Simulation summary

Formula; Space group; Case; Functional; Result; expt.
monoclinic Pd₅Te₂; C2/m; -; r2SCAN+rVV10; formation energy per atom -0.28 eV atom⁻¹; -
tetragonal GaAg₂BSe₄; I4̄; -; DFT (r2SCAN); "r2SCAN electron-phonon coupling constant λ at a doping of 0.1 holes per atom 0.34; r2SCAN ωln for hole doping of 0.1 per atom 11.3 meV; anisotropic Tc at a doping of 0.1 holes per atom (r2SCAN) 0.2 K; superconducting critical temperature Tc at a hole concentration of 0.1 per atom in r2SCAN 0.2 K"; -
orthorhombic CuLaBaS₃; Pnma; -; r2SCAN's bands fitted to HSE06's (with spin-orbit coupling); HSE06 band gap of the underlying bands, including spin–orbit coupling 1.92 eV; -
tetragonal GaHg₂AgTe₄; I4̄2m; -; hybrid DFT (HSE06); theoretical minimum direct band gap 0.60 eV; -
tetragonal BiIn₂As; I4̄2d; -; r2SCAN+rVV10; formation energy per atom -0.18 eV atom⁻¹; -
orthorhombic VHfAs; Pnma; -; DFT (r2SCAN); average volume per atom 16.1 Å^3/atom; -
orthorhombic SnCd₂SiN₄; Pmn2₁; -; hybrid DFT (HSE06); "aa component of the lattice thermal conductivity tensor at 300 K (phonon Boltzmann equation, DFT-HSE06) 25.01 W/mK; lattice thermal conductivity along the b axis at 300 K from the Boltzmann transport equation with HSE06 19.49 W/mK; lattice thermal cond. κ_latt ∥ c (T = 300 K, HSE06, Boltzmann eq.) 23.43 W/mK; cutoff MFP giving half of the total lattice thermal conductivity at 300 K by the BTE with the HSE06 hybrid functional 261.2 nm; isotopically pure mean κL at 300 K (HSE06, BTE) 23.96 W/mK; four-phonon scattering fraction for heat-carrying phonons at 300 K (BTE, HSE06) 4.5 %"; -
orthorhombic Y₆O; Pnma; -; DFT (r2SCAN); average volume per atom 27.9 Å^3/atom; -
orthorhombic Sr₇SiN₆; Pbcn; -; DFT (r2SCAN); bulk modulus 69 GPa; -
alpha-Sr2V2O7; P-1; -; hybrid DFT (HSE06); theoretical minimum direct band gap 5.09 eV; band gap = 2.97 eV (powder, UV-visible absorption edge)
Li2SnSe3; Cc; -; r2SCANh, of the electrons alone, at long wavelengths; "linear birefringence 0.115; refractive index 2.213"; -
monoclinic Au₁₁Mn₃; C2/m; (111) face; DFT (r2SCAN); surface energy γ 1.22 J/m2; -
anti-CdI2-type tantalum hemicarbide; -; -; DFT-PBEsol; room-temperature resistivity 14.7 μΩ-cm; resistivity = 49 μΩ cm (293 K)
ScOF; P4/mmm; -; r2SCAN+rVV10; average volume per atom 12.2 Å^3/atom; ScOF (P21/c): volume = 11.46 Å³/atom (diffraction)
triclinic CuGd₃O₆; P1̄; gap: HSE06, wavelength: 589, thickness: 30; r2SCAN+U; theoretical Kane energy parameter of the lowest vertical band-to-band transition 0.01 eV; -
tetragonal ZrPbO₄; I4₁/a; -; hybrid DFT (HSE06); theoretical energy band gap 3.00 eV; -
orthorhombic In₃Zr₂Sc₃; Immm; -; DFT (r2SCAN); formation energy per atom -0.43 eV atom⁻¹; -
LiZn2AlSe4; I-42m; -; hybrid DFT (HSE06); magnetization M 0.00 Bohr magnetons per atom; -
Fe5Al8; I-43m; -; DFT (r2SCAN); formation energy per atom -0.21 eV atom⁻¹; -
B3 calcium telluride; -; -; r2SCAN+rVV10; "shear modulus 3.6 GPa; modulus of elasticity 10.2 GPa"; -
orthorhombic Bi₂ZnK₄; C222₁; -; r2SCAN+rVV10; "calculated density 3.81 g/cm³; E_compound − E_competing phases -25 meV/atom; cohesive energy Ec 1.96 eV atom⁻¹"; -
wurtzite gallium phosphide; P6₃mc; -; r2SCAN+rVV10; "calculated density 4.16 g/cm³; E_compound − E_competing phases 10 meV/atom; cohesive energy Ec 3.79 eV atom⁻¹"; "GaP (sphalerite, F-43m): cohesive energy = 168.8 kcal/mol, or 3.6599 eV per atom (heat of atomization from formation and evaporation heats); GaP (zincblende, F-43m): density = 4.14 g/cm³ (300 K)"
orthorhombic calcium hafnate; -; -; r2SCANh; theoretical energy band gap 5.94 eV; -
triclinic sodium orthosilicate (Na₄SiO₄); P1̄; -; time-dependent r2SCAN; position of the main maximum of −Im(1/ε) in TD-DFT 20.7 eV; -
monoclinic V₂Hf₂C₃; C2/m; -; DFT (r2SCAN); "shear modulus 152 GPa; modulus of elasticity 370 GPa"; -
Gd2MoO6; P212121; -; DFT (r2SCAN); "shear modulus 58 GPa; modulus of elasticity 153 GPa"; -
monoclinic Al₄BaO₇; C2/c; -; DFT (r2SCAN); "ion-clamped dielectric constant 2.72; frequency of the lowest-lying optical mode 71 cm-1; maximum zone-center phonon frequency with LO-TO splitting 1019 cm-1; Pekar factor 1/ε∞ − 1/ε_0 0.233"; -
rhombohedral Sb; R-3m; -; r2SCAN+rVV10; "calculated density 6.57 g/cm³; E_compound − E_competing phases 0 meV/atom; cohesive energy Ec 2.77 eV atom⁻¹; DOS at the Fermi level 0.07 per eV per atom"; density = 6.62 g/cm³ (trigonal, 293 K), cohesive energy = 264 kJ/mol (0 K)
tetragonal VMg₃O₄; I4/mmm; (100) face; r2SCAN+U; surface energy γ 1.16 J/m2; -
orthorhombic NbTiBiO₆; Pna2₁; -; DFT (r2SCAN); magnetization M 0.00 Bohr magnetons per atom; -
HfTe4; P21/m; -; optB86b-vdW; "calculated density 7.01 g/cm³; E_compound − E_competing phases 27 meV/atom"; -
chalcopyrite copper indium telluride; -; -; DFT (r2SCAN); "shear modulus 22 GPa; modulus of elasticity 57 GPa"; Young's modulus = 64 GPa (chalcopyrite, ultrasound)